MoGeSi in I4mm, No. 107 by PBEsol => bulk elastic modulus 198 GPa
w-BN in P63mc, -1% biaxial strain in the (10-10) plane by PET-OMat-S (machine-learned potential) => lowest zone-centre optic mode frequency (negative when imaginary) 454.2 cm-1
Ga2AlPAs2 in I-4m2 by PET-OMAD-S+D3(BJ) (machine-learned potential) => lowest zone-centre optic mode frequency (negative when imaginary) 70.48 cm-1
Ta2W2Mo in I4mm by PET-OMat-S (machine-learned potential) => cell volume per atom 16.8 Å³ per atom
SrSnHf$_2$O$_6$ in P4/mmm, No. 123 by PBE => cell volume per atom 14.2 Å³ per atom
Ta$_3$S$_2$ in Aem2, No. 39 by PBE => cell volume per atom 18.5 Å³ per atom [expt.: volume 18.05 Å³/atom (diffraction)]
BaInP in I4$_1$md, No. 109, under 1.5 GPa pressure by PBEsol => a-axis length 4.744 Å, cell length c 14.92 Å, crystal density 5.601 g/cm³, mean nearest-neighbour distance 2.805 Å, shortest center-to-vertex distance in the Ba coordination polyhedron 3.318 Å, maximum first-shell Ba–neighbour separation r$_{max}$ 3.639 Å
SrZn2Ge2 in I4/mmm, at 0.5 GPa by PBE => a-axis length 4.421 Å, cell length c 10.67 Å, crystal density 5.792 g/cm³, mean nearest-neighbour distance 2.745 Å [expt.: SrZn2Ge2 (I4/mmm) at ambient pressure: a = 4.37, c = 10.61 Å]
Li$_4$Ag$_2$V$_3$F$_{18}$ in C2/m, No. 12 by r2SCAN => net spin moment 0.11 Bohr magnetons per atom
Ga2SeS in P-6m2 by PBE+D3(BJ) => mean nearest-neighbour distance 2.406 Å, a-axis length 3.681 Å, average distance from the Ga site to its 4 nearest neighbors 2.418 Å
MnRhNiSn in F-43m, No. 216 by PBEsol => formation energy per atom -0.25 eV/atom
rock-salt ScN in Fm-3m, -3% biaxial strain in the (001) plane by PBEsol => lowest zone-centre optic mode frequency (negative when imaginary) 216.5 cm-1
Mg$_3$CO in Cmme, No. 67 by LDA => electronic density of states near the Fermi level (within about 0.2 eV) 0.080 states/eV per atom
ZrCu$_2$Ag in Fm-3m, No. 225 by MACE-MPA-0 (machine-learned potential) => VRH shear modulus G 37.84 GPa, Young's modulus (Voigt–Reuss–Hill average) 102.2 GPa, elastic tensor component C$_{11}$ 132.3 GPa, elastic tensor component C$_{12}$ 104.0 GPa, elastic tensor component C$_{44}$ 71.27 GPa, Poisson's ratio (Voigt–Reuss–Hill average) 0.350
ordered Cd$_{0.5}$Zn$_{0.5}$Se in P-4m2, No. 115 by SevenNet-l3i5+D3(BJ) (machine-learned potential) => bulk elastic modulus 55 GPa
KTaS$_3$ in R3c, No. 161 by PET-OMAD-S+D3(BJ) (machine-learned potential) (remark: doubtful) => formation energy per atom -1.16 eV/atom